t-ZrO2, vanadium on the Zr site, 1 in 8 by WC -> net spin moment of the cell 1 μB, largest spin moment on one atom 0.744 μB
MgZnSe2 (space group P3m1), neutral Zn self-interstitial, 36-atom cell, from the pure elements by DFT (PBE) (remark: doubtful: it includes the strain energy of another functional's geometry) -> defect formation energy 2.2 eV
(11-20) Ge3Si surface (space group R3m), 9.9 Å film, hydrogen-capped by PET-OMat-S (machine-learned potential) -> surface energy relative to the bulk and H2 molecules 0.203 J/m²
TiGe2O6 (space group C2), (001) surface, 11.6 Å film by revPBE -> ionization energy 8.1 eV
Al2PAs (space group P-4m2), neutral As vacancy (site 2 of 2), 24-atom cell by DFT-LDA (remark: doubtful) -> net spin moment of the cell 0.331 μB, largest spin moment on one atom 0.029 μB
Ti2Co2NiSi4 (space group P3m1), (11-20) surface, 5.6 Å film by DFT (PBEsol) -> work function 4.5 eV
(100) Ca2Au2Pb surface (space group P4/mbm), 7.8 Å film by PET-MAD-S 1.6 (machine-learned potential) -> surface energy 0.8 J/m2
CoAl2O4 (space group Fd-3m), neutral O vacancy, 56-atom cell by DFT (PBE) -> net spin moment of the cell 0.003 μB, largest spin moment on one atom 2.528 μB
marcasite-type FeSe2 (space group Pnnm), (010) surface, 17.4 Å film by r²SCAN+rVV10 (remark: doubtful: it includes the strain energy of another functional's geometry) -> surface energy 1.4 J/m2
NbCd3, (111) film, about 12 Å thick, with Ag for the outermost Cd by DFT (PBEsol) -> density of states within about 0.2 eV of the Fermi level 0.766 states/eV per atom
LaAlGe (space group I41md) by DFT (PBE) -> energy of formation -0.7 eV/atom
fluorite-type Al2Cu (space group Fm-3m), Ge on the Al site, 12.5% Ge by WC (remark: doubtful) -> density of states within about 0.4 eV of the Fermi level 0.298 states/eV per atom
(10-10) wurtzite AlP surface, 6.7 Å film by HSE06@PBE -> calculated smallest direct gap 3.017 eV; vs experiment: bulk AlP (F-43m): smallest direct gap = 3.62 eV (experimental value from Madelung's handbook)
(010) CdP2 surface (space group Pna21), 11.0 Å film by r²SCAN+D4 (remark: doubtful: it includes the strain energy of another functional's geometry) -> surface energy 0.9 J/m2
YSc2AlN4 (space group P2/m), neutral Y-on-Sc antisite defect (site 1 of 2), 32-atom cell by rSCAN (remark: doubtful: the cell's symmetry or starting geometry may have kept it from a lower structure) -> calculated gap between filled and empty levels 0.647 eV
Nb2TaCN2 (space group I4mm) by r2SCAN meta-GGA -> energy of formation -1.0 eV/atom